First-principles data

PON (I41/a); r²SCAN, Reuss's bound at 300 K; Reuss bulk modulus at 300 K by r2SCAN 11.3 GPa [experiment: PON (cristobalite-type, I-42d): bulk modulus 80 GPa (298 K, rough Birch-Murnaghan fit to all P-V data, including above the 12-20 GPa transition, synchrotron X-ray diffraction compression)]
CdAl2O4 (R-3); r²SCAN, Reuss's bound at 300 K; Reuss bulk modulus at 300 K by r2SCAN 123.6 GPa
CuZn10Mn13Te24 (C222); r²SCAN+rVV10, Reuss's bound at 300 K; Reuss bulk modulus at 300 K by r2SCAN 45.8 GPa
pyrite-type MnSe2; r²SCAN, Reuss's bound at 300 K; Reuss bulk modulus at 300 K by r2SCAN 54.2 GPa [experiment: bulk modulus 56.1 GPa (powder, synchrotron X-ray diffraction in a diamond-anvil cell)]
ZrTaSiBO8 (I-4m2); r²SCAN, Reuss's bound at 300 K; Reuss bulk modulus at 300 K by r2SCAN 249.9 GPa
TlBaO3 (Imma); r²SCAN, Reuss's bound at 300 K; Reuss bulk modulus at 300 K by r2SCAN 96.6 GPa
CrTiO2N (Cc); r²SCAN, Reuss's bound at 300 K; Reuss bulk modulus at 300 K by r2SCAN 219.5 GPa
SbICl2 (Pnma); r²SCAN+rVV10, Reuss's bound at 300 K; Reuss bulk modulus at 300 K by r2SCAN 6.7 GPa
Mn3B4 (Immm); r²SCAN, Reuss's bound at 300 K; Reuss bulk modulus at 300 K by r2SCAN 220.2 GPa
rock-salt MnSe; r²SCAN, Reuss's bound at 300 K; Reuss bulk modulus at 300 K by r2SCAN 68.7 GPa
zinc-blende MgS; r²SCAN, Reuss's bound at 300 K; Reuss bulk modulus at 300 K by r2SCAN 58.3 GPa [experiment: MgS (Fm-3m): bulk modulus 78.9 GPa (powder, high-pressure equation of state)]
FeAl2N3 (I-4m2); r²SCAN, Reuss's bound at 300 K; Reuss bulk modulus at 300 K by r2SCAN 193.0 GPa
Mg3HfNi8Ga4 (Pm-3m); r²SCAN, Reuss's bound at 300 K; Reuss bulk modulus at 300 K by r2SCAN 135.3 GPa
CaPtO3 (R-3); r²SCAN, Reuss's bound at 300 K; Reuss bulk modulus at 300 K by r2SCAN 142.1 GPa
Nb2Ni (P42/mnm); r²SCAN, Reuss's bound at 300 K; Reuss bulk modulus at 300 K by r2SCAN 189.1 GPa
AlTiSbO6 (P42nm); r²SCAN, Reuss's bound at 300 K; Reuss bulk modulus at 300 K by r2SCAN 214.6 GPa